Calculated properties

* InB2N2Sb (No. 8), at 3 gigapascals: DFT (PBEsol) a-axis length 9.396 angstrom, lattice parameter b 2.622 angstrom, length of lattice vector c 7.192 angstrom, crystal density 5.494 g/cm3, average nearest-neighbor distance 1.717 angstrom, smallest first-neighbour distance of antimony 2.274 angstrom
* Al2Ga3P5 (I-4m2): PET-OMat-S (machine-learned potential) volume per atom 21 Å^3/atom
* TiHfCN (R3m), +3.6% uniaxial strain along [0001]: DFT (PBE) volume per atom 11 Å^3/atom
* MgZnAl4O8 (No. 8), +0.75% biaxial strain parallel to (001): SevenNet-l3i5 (machine-learned potential) strain energy per atom 0.866 meV per atom, mean biaxial stress (tension positive) 1.839 GPa
* monoclinic ZrO2 (P21/c): DFT (PBE) volume per atom 12 Å^3/atom; vs expt.: volume 11.73 Å³/atom (298 K, diffraction)
* IrNi3Si4 (No. 9), +1.6% [001] uniaxial strain: WC density of states within about 0.4 eV of the Fermi energy 0.276 states/eV per atom
* Re3B (No. 63), ε = +2% along [100], all other strain components zero: r2SCAN meta-GGA density of states within about 0.2 eV of the Fermi energy 0.556 states/eV per atom, strain energy per atom 9.265 meV per atom, σ (uniaxial, tension positive) 11.46 GPa
* Ga3InAlN5 (No. 8): DFT (PBE) volume per atom 11 Å^3/atom
* Ga3N2P (No. 156): DFT (PBEsol) formation energy -0.3 eV atom⁻¹
* Cu2ZnGeTe4 (I-42m), -1% biaxial strain in the (100) plane: PBE+D3(BJ) strain energy per atom 1.109 meV per atom, mean biaxial stress (tension positive) -0.668 GPa
* Fe2RhCo (No. 63), +1.5% biaxial strain parallel to (001): DFT (PBE) volume per atom 13 Å^3/atom
* Hf4Ta2CN5 (No. 164): TPSS density of states within about 0.4 eV of the Fermi energy 0.235 states/eV per atom